MgHfN2 (R-3m), (10-10) surface, 3.7 Å film / HSE03 / computed direct gap Eg,dir 1.522 eV
cadmium sulphide (CdS) (R3m, #160) / DFT-HSE06 / computed direct gap Eg,dir 2.161 eV; vs experimental value: CdS (P63mc): band gap 2.42 eV (bulk)
Ba2SeH2 (P-3m1), (10-11) surface, 13.9 Å film / HISS / computed direct gap Eg,dir 3.002 eV
C3NH5Br (P-1, #2) / HLE17 / computed direct gap Eg,dir 3.878 eV
SbTeCl (P3m1, #156), atomically thin sheet, 2-layer / TASK / computed direct gap Eg,dir 1.126 eV
Na3Ba3PBi2 (P-62m, #189), (10-10) face, 14.5 Å thick film / HISS / computed direct gap Eg,dir 0.879 eV
AlBiO3, film with its surfaces parallel to the (001) planes, approximately 10 Å thick, indexed in the unit cell of the ordered structure / HISS+SOC / computed direct gap Eg,dir 3.117 eV
LiO (Pnma), (001) surface, 12.3 Å film / HISS / computed direct gap Eg,dir 4.825 eV; vs experimental value: bulk LiO (P63/mmc): optical gap 3.0 eV (powder, 295 K, UV/Vis diffuse reflectance)
TlCaI3 (P21/m, #11), atomically thin sheet, 1 layer thick / HISS+SOC / computed direct gap Eg,dir 3.846 eV
SnGe (P21), (001) surface, 15.1 Å film, hydrogen-capped / DFT-r2SCAN / computed direct gap Eg,dir 0.921 eV
barium chromate (BaCrO4) (Pnma, #62), (100) face, 9.0 Å thick film / HSEsol / computed direct gap Eg,dir 4.051 eV; vs experimental value: bulk BaCrO4 (Pnma): band gap 2.63 eV
scandium(III) selenide (Sc2Se3) (P21/m, #11), (010) face, 9.5 Å thick film / mBEEF / computed direct gap Eg,dir 1.681 eV; vs experimental value: bulk Sc2Se3 (Fddd): band gap 2.13 eV
Na4AgI5 (R-3m), (11-20) surface, 4.5 Å film / DFT-HSE06 / computed direct gap Eg,dir 3.882 eV
CdCu2GeSTe3 (Cm, #8) / DFT-HSE06 / computed direct gap Eg,dir 0.839 eV
cesium magnesium tribromide (CsMgBr3) (P63/mmc, #194), (10-10) face, 19.6 Å thick film / MS-PBEl / computed direct gap Eg,dir 4.878 eV
InAl2AsSb2 (Imm2), (010) surface, 12.9 Å film / DFT-HSE06 / computed direct gap Eg,dir 1.726 eV
ScRbTe2 (P63/mmc, #194), (11-20) face, 6.4 Å thick film / HISS+SOC / computed direct gap Eg,dir 1.961 eV
GaLa2N3 (C2/c, #15), (001) face, 17.8 Å thick film / DFT-PBEsol / computed direct gap Eg,dir 1.623 eV
Zn3CdS2Te2 (P3m1, #156), (11-20) face, 4.1 Å thick film / r²SCAN+SOC / computed direct gap Eg,dir 2.821 eV
Ba4SbBiO (I4mm, #107) / DFT-HSE06 / computed direct gap Eg,dir 1.173 eV
Al5PAsSb3 (R3m) / DFT-r2SCAN / computed direct gap Eg,dir 0.786 eV
CuY2O4 (Cmce, #64), (110) face, 9.8 Å thick film / DFT-PBEsol / computed direct gap Eg,dir 0.571 eV
SrHN (I4mm, #107), (100) face, 9.4 Å thick film / GLLB-SC / computed direct gap Eg,dir 3.218 eV
CuMgAs (P63mc, #186) / DFT-HSE06 / computed direct gap Eg,dir 0.426 eV